compound	space group	case	method	remark	result	measured
LaRu2Ga2B	P4/mmm	-	MS2	-	V/N 16 Å³ per atom	-
RbScPH	P6_3mc	-	DFT-PBEsol	-	wavenumber of the lowest-lying optical phonon at the Brillouin zone centre (negative if imaginary) 51.36 cm^-1; average ε_∞ 5.138; directionally averaged long-wavelength refractive index 2.267; linear birefringence (e-ray index minus o-ray index) -0.414	-
Cd4SSe2Te	R3m	+1% (10-10) biaxial strain	DFT-PBEsol	-	energy relative to the unstrained structure 1.217 meV per atom; mean biaxial stress (tension positive) 0.683 GPa	-
CuGaC4N4	P-43m	uniaxial [111] strain of +1.5%	PET-OMat-S (machine-learned potential)	-	energy relative to the unstrained structure 0.268 meV per atom; applied uniaxial stress (σ > 0 for tension) 0.353 GPa	-
Sb2CrO2Te3	I4/mmm	-	DFT-PBEsol	-	B_0 72 GPa	-
magnetite (Fe3O4)	Fd-3m	uniaxial [001] strain of -3%	DFT-PBEsol	doubtful; without LO-TO splitting	maximum zone-center phonon frequency (no LO-TO splitting) 631 cm^-1	unstrained Fe3O4 (cubic spinel (above Verwey transition), Fd-3m): highest zone-centre phonon = 670 cm⁻¹ (single crystal, 150 K, polarized Raman scattering)
SrCa2Zn	P4/mmm	-	OFR2	-	density of states within about 0.2 eV of the Fermi energy 0.993 states/eV per atom; mean Fermi velocity ⟨v_F⟩ 3.584 10⁵ m/s	-
ScVO4	P2/c	-	DFT (r2SCAN)	-	hole conductivity effective mass (directional harmonic mean) 1.439 m0; Voigt–Reuss–Hill shear modulus 59.36 GPa; modulus of elasticity (Hill average) 158.9 GPa; relative energy E_rel (reference: I41/a structure) 29.14 meV per atom; Poisson's ratio (Voigt–Reuss–Hill average) 0.338	-
PbZn4Se2Te3	R3m	at the lattice parameters of CdZn4Se2Te3	DFT (r2SCAN)	without LO-TO splitting	maximum zone-center phonon frequency (no LO-TO splitting) 242 cm^-1	-
HfRePtSe6	P3m1	-	r2SCAN+rVV10+SOC	-	density of states within about 0.2 eV of the Fermi energy 0.238 states/eV per atom; highest spin magnetic moment among all atomic sites 2.225 μ_B; maximum on-site orbital magnetic moment (absolute value) 0.023 μ_B	-
FrAgF5	C2/m	+2% (010) biaxial strain	HISS	-	calculated E_g 0.0 eV	-
CaCo2Si2	I4/mmm	uniaxial strain ∥ [110]: +3%, transverse dimensions constant	DFT (r2SCAN)	-	wavenumber of the lowest-lying optical phonon at the Brillouin zone centre (negative if imaginary) 194.3 cm^-1	-
CsCuS	P6_3/mmc	-	DFT (r2SCAN)	-	conduction-band effective mass 0.42 m0	-
CaTlO6I	P312	-	MACE-MPA-0 (machine-learned potential)	-	V/N 15 Å³ per atom	-
SrCuSF	P4/nmm	-	DFT-PBEsol	-	ε(0) 13	-
omega-phase Ti	-	uniaxial [1-100] strain of +2.4%	hybrid DFT (HSE06)	-	calculated E_g 0.0 eV	unstrained Ti (P63/mmc): band gap = 0 eV (a metal, no gap)
LuCo2BGe	I4mm	-	MACE-MPA-0 (machine-learned potential)	-	B_0 119 GPa	-
HgCd2SSe2	P3m1	at the lattice parameters of HgZn2SSe2	DFT (r2SCAN)	-	calculated lowest direct bandgap 0.567 eV	-
InGaAsSb	R3m	-	DFT-PBEsol	-	wavenumber of the lowest-lying optical phonon at the Brillouin zone centre (negative if imaginary) 37.81 cm^-1	-
In3Al2P5	Imm2	-	PET-MAD-S 1.6+D3(BJ) (machine-learned potential)	-	wavenumber of the lowest-lying optical phonon at the Brillouin zone centre (negative if imaginary) 59.26 cm^-1; κ_l,avg (300 K) 23.34 W m⁻¹ K⁻¹; orientation-averaged phonon thermal conductivity at room temperature for isotopically pure material 23.39 W m⁻¹ K⁻¹	-
YCuSe2	P3m1	-	M11	-	calculated lowest direct bandgap 7.341 eV	-
Heusler MnRh2Sn	Fm-3m	-	optB86b-vdW	doubtful: it includes the strain energy of another functional's geometry	formation energy per atom -0.4 eV per atom	-
Mo4GaGe	P4/mmm	-	DFT (r2SCAN)	-	density of states within about 0.2 eV of the Fermi energy 0.672 states/eV per atom; Drude plasma energy ħω_p averaged over directions 5.058 eV; ω_p (basal plane) 4.970 eV; c-axis unscreened plasma energy 5.230 eV; bulk resistivity × MFP, directional mean 10.03 10⁻¹⁶ Ω m²; product of resistivity and electron mean free path in the ab plane 9.887 10⁻¹⁶ Ω m²	-
NaLi2LaP2	P-3m1	-	DFT-PBEsol	-	B_0 54 GPa	-
chalcopyrite ZnSnP2	-	uniaxial [110] strain of -1.5%	DFT-PBEsol	without LO-TO splitting	maximum zone-center phonon frequency (no LO-TO splitting) 354 cm^-1	-
Rb2NaTa3O9	P-3m1	-	MACE-MPA-0 (machine-learned potential)	-	wavenumber of the lowest-lying optical phonon at the Brillouin zone centre (negative if imaginary) -87.57 cm^-1	-
CuAlSnSe4	I-4	-1% (001) biaxial strain	hybrid DFT (HSE06)	-	wavenumber of the lowest-lying optical phonon at the Brillouin zone centre (negative if imaginary) 65.33 cm^-1	-
TlInSeCl6	I-4	-	DFT (r2SCAN)	-	average ε_∞ 4.513; directionally averaged long-wavelength refractive index 2.124	-
InPO4	F-43m	-	SevenNet-0 (machine-learned potential)	-	B_0 86 GPa	InPO4 (Cmcm): bulk modulus = 97 GPa (powder, synchrotron XRD in a diamond anvil cell)
CoIr7	Fm-3m	-	PBEsol+SOC	-	magnetic moment 0.3 μ_B/atom	-
NbMo	Fd-3m	on the lattice of VMo	hybrid DFT (HSE06)	-	calculated E_g 0.0 eV	-
PbSnO3	R-3	-	DFT-PBEsol	without LO-TO splitting	maximum zone-center phonon frequency (no LO-TO splitting) 607 cm^-1	-